First-principles data

1. ScVO₄ [Cmcm, #63]: HSE calculated band gap 4.6 eV [experiment: ScVO4 (I41/amd): optical gap 3.49 eV (77 K, lowest band of the luminescence excitation spectrum)]
2. Pd₂PtS₆ [P2₁/c, #14]: HSE calculated band gap 1.8 eV
3. B-type AlP₃O₉: r2SCAN+rVV10 calculated least direct gap 6.70 eV
4. GdPd₂Au₂ [Cmmm, #65]: r²SCAN formation energy -0.7 eV/atom
5. HoNiC₂ [Amm2, #38]: GGA-PBE (remark: 4f moments left out) magnetic moment 0.0 μB/atom
6. V₅Si₂O₁₃ [P1, #1]: r2SCAN+U formation energy -2.6 eV/atom
7. YRh2H6 [C2/m]: r²SCAN formation energy -0.4 eV/atom
8. UAs [P6₃/mmc, #194]: GGA-PBE magnetic moment 1.4 μB/atom
9. Ca2Lu2O5 [R-3m]: a calculation of Eu²⁺'s light (r2SCAN+U ΔSCF and a learned potential's force constants) width of Eu²⁺'s emission band at 300 K 356 meV
10. ZrHg₂GeTe [P4/nmm, #129]: r²SCAN density 9.26 g/cm³, energy above competing phases 6 meV/atom, cohesive energy 3.08 eV/atom, states at Fermi level 0.23 per eV per atom
11. K₂Te₇ [R3̄, #148]: HSE bulk modulus in HSE06 16 GPa, shear modulus in HSE06 3 GPa, Young's modulus in HSE06 10 GPa
12. MnRhO₃ [R3, #146], transition: Curie: r2SCAN+U fit to orders, mean field mean-field Curie temperature by the fit to orders 778 K